First-principles data

GGA-PBE predicts that As3 Ga1 In3 Sb1 (R3m, rhombohedral) has a theoretical bandgap energy of 0.0 eV.
GGA-PBEsol predicts that SiSn (Pmma) (-1.6% biaxial strain in the (001) plane) (remark: without LO-TO splitting) has a top zone-centre optical mode of 426 cm⁻¹.
GGA-PBE gives a sheet of BSb (remark: without LO-TO splitting) a top zone-centre optical mode of 702 cm⁻¹.
LDA predicts that Hg5 Se1 Te4 (Imm2, orthorhombic) has a theoretical bandgap energy of 0.0 eV.
GGA-PBE gives Al2 As1 Ga1 Sb2 (P3m1, trigonal) ((0001) plane strained biaxially by -2.25%, remaining dimensions unchanged) a minimum optical phonon frequency ω_min at the Γ point (imaginary modes negative) of 41.19 cm⁻¹.
SevenNet-l3i5 (machine-learned potential) gives Co1 F4 Ni1 (P2_1/c, monoclinic) ([010] axis strained uniaxially by -0.75%) an E_strain of 0.108 meV per atom and a uniaxial stress σ (positive in tension) of -0.389 GPa.
PET-OMAD-S (machine-learned potential) predicts that Hf1 Nb1 Si8 Ti2 (Pm, monoclinic) (remark: without LO-TO splitting) has a top zone-centre optical mode of 447 cm⁻¹.
GFN1-xTB (tight binding) predicts that As3 Ga4 Sb1 (I-42m, tetragonal) has a cell volume per atom of 25 Å^3/atom.
r²SCAN gives a nanosheet of InS (indium monosulfide) (-0.75% in-plane uniaxial strain perpendicular to the shortest lattice vector) a theoretical bandgap energy of 2.1 eV.
r²SCAN predicts that Ge1 Hf1 Rh1 (P-62m, hexagonal) ((0001)-plane biaxial strain: +2%) has a DOS within ~0.2 eV of EF of 0.680 states/eV per atom and an average in-plane stress (σxx + σyy)/2 (tensile > 0) of 3.816 GPa.
MACE-MPA-0 (machine-learned potential) gives Mg4 Se3 Te1 (P-43m, cubic) an E_f of -1.2 eV per atom.
r²SCAN predicts that Cd5 Hg2 Se1 Te6 (Imm2, orthorhombic) ((001)-plane biaxial strain: +2%) has a lattice parameter a of 4.697 Å, a b lattice parameter of 32.83 Å, a c-axis length of 6.304 Å, a crystallographic density Dx of 6.177 g/cm^3, a mean nearest-neighbour distance of 2.799 Å and a d_min(Te–first shell) of 2.838 Å.
WC predicts that Al2 Fe1 La3 O9 (P4/mmm, tetragonal) has a DOS within ~0.4 eV of EF of 0.184 states/eV per atom and a spin polarization P close to the Fermi level of -57.91 %.
PET-OMat-S (machine-learned potential) gives C4 Si2 Ta1 V5 (P-3m1, trigonal) a Voigt–Reuss–Hill shear modulus of 132.9 GPa, a VRH Young's modulus of 331.2 GPa, an elastic stiffness constant C11 of 373.5 GPa, an elastic stiffness constant C12 of 117.2 GPa, an elastic stiffness constant C13 of 157.3 GPa and an elastic stiffness constant C33 of 348.7 GPa.
PBEsol+D3 predicts that a nanosheet of Br1 P1 Zn2 has a theoretical bandgap energy of 0.6 eV.
r2SCAN+rVV10 gives B2 N1 P1 (P-6m2, hexagonal) a minimum optical phonon frequency ω_min at the Γ point (imaginary modes negative) of -179.6 cm⁻¹.
GGA-PBEsol gives Cl3 I1 Li1 Na3 (R3m, rhombohedral) ((0001)-plane biaxial strain: +2%) an average electron effective mass of 0.38 m₀.
GGA-PBEsol predicts that Ca1 Hf1 Ir1 O6 Sr1 (I-4, tetragonal) ([100] axis strained uniaxially by +2.25%) has a DOS within ~0.2 eV of EF of 0.455 states/eV per atom, a spin polarization P close to the Fermi level of -44.91 %, a largest local spin magnetic moment μ_spin of 0.503 μ_B, an E_strain of 3.060 meV per atom and a uniaxial stress σ (positive in tension) of 3.615 GPa.
GGA-PBE predicts that NaCuH2Se2 (Pccm) (remark: doubtful) has a hole effective mass (harmonic mean over directions) of 0.968 m₀.
PBE+D3(BJ) predicts that Hf1 S8 W3 (P-6m2, hexagonal) has a cell volume per atom of 18 Å^3/atom.
HSE06@PBE gives ZnSiO3 (zinc metasilicate) (C2/m, monoclinic) a theoretical bandgap energy of 4.4 eV.
Experimentally, Sb (Pm-3m) has a volume of 31.55 Å³/atom (diffraction). GGA-PBE predicts that simple cubic antimony has a cell volume per atom of 30 Å^3/atom.
In the lab, Sn3 Th5 (P63/mcm) shows a volume of 30.53 Å³/atom (diffraction). GGA-PBEsol gives Sn3 Th5 (P6_3/mcm, hexagonal) a cell volume per atom of 30 Å^3/atom.
GGA-PBE predicts that As1 In1 Ni1 Zn1 (P3m1, trigonal) (in the unit cell of NiZnInSb) has a theoretical bandgap energy of 0.0 eV.
PW91 gives Br1 K4 P1 (R-3m, rhombohedral) (remark: doubtful) a DOS within ~0.2 eV of EF of 0.117 states/eV per atom.
r²SCAN gives Ta3Nb4VN8 (Cm) a lattice parameter a of 16.23 Å, a b lattice parameter of 2.927 Å, a c-axis length of 7.626 Å, a crystallographic density Dx of 10.58 g/cm^3, a mean nearest-neighbour distance of 2.187 Å and a β angle of the conventional unit cell of 111.0 degrees.
r²SCAN gives NaFeO2 (sodium ferrite) (R-3m, rhombohedral) ([0001] axis strained uniaxially by +1.6%) a magnetic moment of 1.2 μB per atom.
GGA-PBEsol predicts that Nb3 W1 (R-3m, rhombohedral) has a cell volume per atom of 17 Å^3/atom.
GGA-PBE predicts that a sheet of BiSbSeTe2 (+3.2% uniaxial strain in its plane, at right angles to a shortest lattice vector) (remark: without LO-TO splitting) has a top zone-centre optical mode of 168 cm⁻¹.
AM05 predicts that Ge1 Hf1 O8 Si2 (Imm2, orthorhombic) ((001)-plane biaxial strain: -1%) has a theoretical minimum vertical band gap of 2.764 eV.
mBJ predicts that Cd1 Mg4 O6 Zn1 (Pm, monoclinic) ((001)-plane biaxial strain: +1%) has an average electron effective mass of 0.39 m₀.
GGA-PBEsol gives TiSi2O6 (C222) a cell volume per atom of 16 Å^3/atom.